Task: estimate the PET-OMAD-S (machine-learned potential) result for tetragonal NbO₂ (I4₁/amd, tetragonal).
Answer: volume per atom 11.7 Å^3/atom
Experiment gives NbO2 (I41/a) a volume of 11.71 Å³/atom (diffraction).